First-principles data

compound & space group & case & theory & remark & atomic volume [Å^3/atom] & measured \\
\hline
Fe2Ir4Ni3 & C2/m & - & PBEsol & not the ground state & 12 & - \\
TaNbN2 & P-3m1 & - & PET-OMat-S (machine-learned potential) & - & 11 & - \\
trigonal Hg$_{2}$Cd$_{4}$S$_{3}$Se$_{3}$ & P3m1 & +0.8% biaxial strain in the (0001) plane & Stillinger-Weber (force field) & - & 27 & - \\
trigonal MgCd$_{3}$SSe$_{3}$ & P3m1 & - & HSE06 & - & 27 & - \\
cubic YAuZn$_{4}$ intermetallic & F$\bar{4}$3m & - & MACE-MPA-0 (machine-learned potential) & - & 18 & - \\
orthorhombic Pb$_{3}$SeTe$_{2}$ & Pmmn & - & PBEsol & - & 32 & - \\
B11 TiAu & - & -2% biaxial strain in the (001) plane & PET-OMat-S (machine-learned potential) & - & 17 & unstrained TiAu (Pm-3m): volume = 17.23 Å³/atom (diffraction) \\
monoclinic Ti$_{2}$Ta$_{2}$Nb$_{2}$C$_{3}$ (titanium tantalum niobium carbide) & C2/m & +0.75% uniaxial strain along [100] & r2SCAN & - & 14 & - \\